{"compound": "CrB4 (chromium tetraboride)", "space_group": "No. 71", "system": "+0.8% uniaxial strain along [100]", "lab value": "unstrained CrB4 (Immm): volume = 7.48 Å³/atom (293 K, diffraction)", "method": "LDA", "atomic volume [Å^3/atom]": 7.2}
{"compound": "Ni4SnSiO8", "space_group": "No. 216", "system": "at 4 GPa", "method": "LDA+U", "atomic volume [Å^3/atom]": 9.4}
{"compound": "K2NaIBr2", "space_group": "No. 71", "method": "HSE06", "calculated electronic band gap [eV]": 4.68}
{"compound": "CsRbK2I4", "space_group": "No. 10", "system": "at 2 GPa", "method": "PBEsol", "remark": "without LO-TO splitting", "highest phonon wavenumber at q = 0 (without LO–TO splitting) [1/cm]": 142}
{"compound": "ZrTiPt2Cu2In2", "space_group": "P-4m2", "method": "HSE06", "remark": "without LO-TO splitting", "highest phonon wavenumber at q = 0 (without LO–TO splitting) [1/cm]": 230}
{"compound": "CsY2TlS4", "space_group": "No. 187", "method": "rVV10+SOC", "arithmetic mean of the Voigt and Reuss shear moduli [GPa]": 25.91, "Hill-averaged Young's modulus [GPa]": 65.82, "elastic constant C11 [GPa]": 82.49, "elastic constant C12 [GPa]": 29.78, "elastic constant C13 [GPa]": 29.44}
{"compound": "cubic magnesium dioxide", "system": "+1.5% uniaxial strain along [001]", "method": "MACE-MPA-0 (machine-learned potential)", "remark": "without LO-TO splitting", "highest phonon wavenumber at q = 0 (without LO–TO splitting) [1/cm]": 761}
{"compound": "BaNbP2O8", "space_group": "C2/m", "method": "PBEsol+DMFT", "maximum long-time d-shell magnetic moment in the paramagnetic phase [Bohr magnetons]": 0.938, "largest instantaneous d-shell magnetic moment [Bohr magnetons]": 1.490}
{"compound": "InAlO2", "space_group": "Cm", "method": "r²SCAN+rVV10", "atomic volume [Å^3/atom]": 16.3}
{"compound": "Al2PAs", "space_group": "No. 156", "system": "+1.2% biaxial strain in the (0001) plane", "method": "r2SCAN", "lowest zone-centre optic mode frequency (negative when imaginary) [1/cm]": 95.18, "average κL at 300 K [W/(m·K)]": 57.52, "lattice thermal conductivity κ⊥ (normal to c) at 300 K [W/(m·K)]": 64.14, "c-axis phonon thermal conductivity κph at T = 300 K [W/(m·K)]": 44.27, "Tr(κL)/3 at 300 K with zero isotopic mass variance [W/(m·K)]": 57.52}
{"compound": "CdMg4O5", "space_group": "No. 119", "system": "+4.5% shear strain between [001] and [100]", "method": "PBEsol", "energy difference ΔE with respect to the unstrained lattice [meV per atom]": 4.680, "shear stress σs [GPa]": 2.635}
{"compound": "VRh", "space_group": "No. 123", "lab value": "volume = 13.58 Å³/atom (diffraction)", "method": "HSE06", "atomic volume [Å^3/atom]": 13.2}